Q: What does PET-MAD-S 1.6+D3(BJ) (machine-learned potential) give for Cs2SnF6 (space group Fm-3m, no. 225)?
A: The enthalpy of formation is -3.0 eV atom⁻¹.

Task: estimate the rev-vdW-DF2 result for W2SeTe3 (space group P3m1, no. 156) (under biaxial strain of -1.6% in the (0001) plane).
Answer: strain perpendicular to the (0001) plane 0.793 %

Q: What does DFT-PBEsol give for umangite (Cu3Se2)?
A: The density of states N(E) averaged over approximately EF ± 0.2 eV is 0.802 states/eV per atom.

Q: What does DFT-PBEsol give for Be4La2YScO10 (space group P1)?
A: The largest O–ligand distance in the first coordination shell is 1.682 Å.

Task: estimate the PBE+U result for KLiMnF4 (space group P6_3, no. 173).
Answer: lattice parameter along the a axis 5.591 Å and unit-cell parameter c 9.393 Å

Q: What does DFT-PBE give for InGaAlP3 (space group Imm2, no. 44) (under biaxial strain of +3% in the (001) plane)?
A: The lattice parameter along the a axis is 4.110 Å, the b-axis lattice constant is 4.116 Å, the unit-cell parameter c is 16.50 Å, the ρ is 3.623 g/cc, the mean nearest-neighbour distance is 2.449 Å and the distance from aluminum to the closest atom in its first coordination shell is 2.418 Å.

Q: What does rSCAN give for skutterudite LaRu4As12 (remark: doubtful)?
A: The density of states N(E) averaged over approximately EF ± 0.4 eV is 0.254 states/eV per atom.

Task: estimate the DFT (LDA) result for LiMoPO5 (space group Pnma) (+1% biaxial strain in the (100) plane).
Answer: density of states N(E) averaged over approximately EF ± 0.4 eV 0.277 states/eV per atom, spin polarization near the Fermi level 10.54 %, largest atomic spin magnetic moment 0.728 μB, elastic strain energy 2.120 meV atom⁻¹ and average in-plane normal stress (+ tensile, − compressive) 2.954 GPa

Task: estimate the SCAN result for CoAl3 (space group Pm-3m, no. 221) (uniaxial [111] strain of -2.4%).
Answer: density of states N(E) averaged over approximately EF ± 0.2 eV 0.338 states/eV per atom

Q: What does DFT-PBEsol give for Fe3PtNi8 (space group Pmmm, no. 47)?
A: The density of states N(E) averaged over approximately EF ± 0.4 eV is 0.890 states/eV per atom, the spin polarization near the Fermi level is -54.95 % and the largest atomic spin magnetic moment is 2.873 μB.

Q: What does DFT-r2SCAN give for WMoSe2Te2 (space group P3m1, no. 156) (remark: doubtful: it includes the strain energy of another functional's geometry)?
A: The enthalpy of formation is -0.4 eV atom⁻¹.

Q: What does rVV10 give for WMo3Te8 (space group Pmm2) (+2% biaxial strain in the (010) plane)?
A: The elastic strain energy is 8.715 meV atom⁻¹ and the average in-plane normal stress (+ tensile, − compressive) is 2.558 GPa.

Task: estimate the vdW-DF2 result for C (space group R-3m) (+0.5% uniaxial strain along [1-100]).
Answer: elastic strain energy 0.690 meV atom⁻¹ and applied uniaxial stress (σ > 0 for tension) 4.726 GPa

Task: estimate the LAK result for ZrSiO4 (space group P-4m2, no. 115).
Answer: mh* (harmonic average over directions) 1.821 mₑ

Q: What does PET-OMat-S (machine-learned potential) give for TiRuO4 (space group Cmmm) (-3% biaxial strain in the (100) plane)?
A: The volume is 10 Å³/atom.

Q: What does PBE+D3(BJ) give for ZrSSe (space group C2/m, no. 12) (constrained to the SnSSe lattice)?
A: The mean nearest-neighbour distance is 2.603 Å and the Zr-site bond length averaged over the 6 nearest neighbours is 2.637 Å.

Task: estimate the MACE-MPA-0 (machine-learned potential) result for Mg4GeSnO8 (space group P3m1, no. 156).
Answer: volume 12 Å³/atom

Task: estimate the DFT (LDA) result for GaAl4Sb5 (space group Imm2, no. 44).
Answer: volume 29 Å³/atom

Q: What does TPSS give for MnNiP (space group P-62m)?
A: The density of states N(E) averaged over approximately EF ± 0.2 eV is 0.597 states/eV per atom, the spin polarization near the Fermi level is -56.83 % and the largest atomic spin magnetic moment is 2.409 μB.

Q: What does GFN1-xTB (tight binding) give for GeSi4 (space group C2/m, no. 12) (uniaxial [010] strain of +2%)?
A: The calculated lowest direct band-gap energy E_dir is 0.746 eV.

Task: estimate the PET-OMat-S (machine-learned potential) result for TeO2 (space group P4_32_12, no. 96) (under biaxial strain of -1.6% in the (001) plane).
Answer: volume 15 Å³/atom
In the lab, unstrained TeO2 (P41212) shows a volume of 14.70 Å³/atom (diffraction).

Q: What does DFT-PBEsol give for IrCoNiAl3 (space group P3m1, no. 156)?
A: The density of states N(E) averaged over approximately EF ± 0.2 eV is 0.644 states/eV per atom, the spin polarization near the Fermi level is -8.04 % and the largest atomic spin magnetic moment is 0.351 μB.

Q: What does MACE-MPA-0 (machine-learned potential) give for ZrHf3O8 (space group C222, no. 21)?
A: The K0 is 162 GPa.

Q: What does DFT (LDA) give for ZrTiSi2 (space group Pmm2, no. 25) (remark: without LO-TO splitting)?
A: The highest-frequency Γ mode without LO–TO splitting is 382 cm⁻¹.

Q: What does DFT-HSE06 give for a sheet of Sb2SeTe2 (-1.5% biaxial strain in its plane)?
A: The calculated lowest direct band-gap energy E_dir is 1.161 eV.

Q: What does WC give for LiAlS2 (space group P3m1, no. 156) (under biaxial strain of +3% in the (0001) plane)?
A: The volume is 20 Å³/atom.

Task: estimate the SevenNet-0 (machine-learned potential) result for CuSbSe2 (space group R3m, no. 160).
Answer: enthalpy of formation -0.1 eV atom⁻¹
In the lab, CuSbSe2 (Pnma) shows a formation enthalpy of -98.4 kJ/mol, or -0.255 eV per atom (at 298 K, by electromotive force measurements).

Q: What does DFT-PBE give for RuCuHg2 (space group P4/mmm)?
A: The volume is 17 Å³/atom.

Q: What does DFT (LDA) give for MoWN2 (space group P-6m2)?
A: The density of states N(E) averaged over approximately EF ± 0.2 eV is 0.531 states/eV per atom and the average electron speed at the Fermi level is 6.407 10⁵ m/s.

Task: estimate the DFT (LDA) result for MnCoSi (space group P6_3/mmc, no. 194).
Answer: volume 11 Å³/atom
Experiment gives MnCoSi (Pnma) a volume of 12.27 Å³/atom (diffraction).

Q: What does DFT (LDA) give for HfTiSe4 (space group P21/m) (remark: doubtful: it includes the strain energy of another functional's geometry)?
A: The enthalpy of formation is -1.1 eV atom⁻¹.

Task: estimate the DFT-PBE result for SnZrSe4 (space group I-4, no. 82) (+3% (001) biaxial strain, out-of-plane dimension fixed).
Answer: calculated band gap Eg 0.9 eV